{"formula": "monoclinic RuSe2", "sg": "C2/m", "case": "freestanding sheet, 1 layer", "xc": "HSE06+D3", "ionization potential [eV]": 5.9}
{"formula": "Cu2SnS3", "case": "(010) thin film, about 11 Å thick (on the ordered crystal's own axes), with Se for the outermost S", "xc": "r2SCAN meta-GGA", "ionization potential [eV]": 4.6}
{"formula": "rhombohedral InAlPSb(11-20)", "sg": "R3m", "case": "4.2 Å film", "xc": "HSE06 hybrid DFT", "ionization potential [eV]": 5.7}
{"formula": "trigonal AlGeO3(10-10)", "sg": "P-31m", "case": "4.2 Å film", "xc": "MS-PBEl", "ionization potential [eV]": 6.5}
{"formula": "orthorhombic Hg3STe2(010)", "sg": "Imm2", "case": "6.7 Å film", "xc": "r2SCAN meta-GGA", "ionization potential [eV]": 5.2}
{"formula": "rhombohedral InGa4NAs4(11-20)", "sg": "R3m", "case": "3.9 Å film", "xc": "DFT (PBEsol)", "ionization potential [eV]": 5.4}
{"formula": "monoclinic CuGeSiP3(010)", "sg": "Cm", "case": "7.5 Å film", "xc": "r2SCAN meta-GGA", "ionization potential [eV]": 5.3}
{"formula": "BiBr3", "sg": "P21/c", "case": "sheet, 1 layer", "xc": "optB88-vdW", "ionization potential [eV]": 7.5}
{"formula": "tetragonal CsNa2TaS4(100)", "sg": "I-42m", "case": "10.8 Å film", "xc": "TM", "ionization potential [eV]": 5.8}
{"formula": "rhombohedral AgGaTe2(11-20)", "sg": "R3m", "case": "8.9 Å film", "xc": "DFT (PBEsol)", "ionization potential [eV]": 5.0}
{"formula": "InGaPSb", "sg": "Pmm2", "case": "(100) surface, 14.7 Å film", "xc": "r2SCAN+rVV10", "ionization potential [eV]": 4.6}
{"formula": "trigonal MgBeZn2Te4(11-20)", "sg": "P3m1", "case": "6.4 Å film", "xc": "r2SCAN meta-GGA", "ionization potential [eV]": 5.8}
{"formula": "orthorhombic GdInO3(001)", "sg": "Pnma", "case": "8.3 Å film", "xc": "r2SCAN meta-GGA", "ionization potential [eV]": 6.0}
{"formula": "orthorhombic CaSnO3(100)", "sg": "Pnma", "case": "8.5 Å film", "xc": "r2SCAN meta-GGA", "ionization potential [eV]": 6.5, "observed": "CaSnO3 (Pnma): ionisation energy = 8.207 eV (film, 17 nm, in situ UPS)"}
{"formula": "trigonal Sr2CN2F2(11-20)", "sg": "P-3m1", "case": "10.0 Å film", "xc": "DFT (PBEsol)", "ionization potential [eV]": 4.0}
{"formula": "rhombohedral Lu2O3(0001)", "sg": "R-3c", "case": "9.8 Å film", "xc": "DFT (PBEsol)", "ionization potential [eV]": 3.3}
{"formula": "tetragonal NaAlI4(100)", "sg": "I-4", "case": "17.8 Å film", "xc": "r2SCAN meta-GGA", "ionization potential [eV]": 6.8}
{"formula": "monoclinic PbBiO2F(010)", "sg": "P2_1/m", "case": "7.7 Å film", "xc": "r2SCAN+rVV10", "ionization potential [eV]": 5.2}
{"formula": "tetragonal AgCuAl2Se4(100)", "sg": "I-42m", "case": "5.6 Å film", "xc": "r2SCAN meta-GGA", "ionization potential [eV]": 5.7}
{"formula": "orthorhombic Pb2O3(001)", "sg": "Pnma", "case": "11.7 Å film", "xc": "DFT (PBEsol)", "remark": "doubtful: the cells may differ in a second way, such as a distortion that only some of them made, so their differences needn't come from the stated change", "ionization potential [eV]": 5.0}
{"formula": "monoclinic Zn6S5Se(100)", "sg": "C2", "case": "5.7 Å film", "xc": "HSE06 hybrid DFT", "ionization potential [eV]": 6.5}
{"formula": "Bi2Te2Se", "sg": "P21/m", "case": "(001) surface, 11.9 Å film", "xc": "HSE06 hybrid DFT", "ionization potential [eV]": 4.5}
{"formula": "SrO", "case": "(10-11) thin film, about 15 Å thick, with S for the outermost O", "xc": "DFT-LDA", "ionization potential [eV]": 6.4}
{"formula": "CaMgSi2P4", "sg": "I-4", "case": "(100) surface, 6.3 Å film", "xc": "HSE06 hybrid DFT", "ionization potential [eV]": 5.9}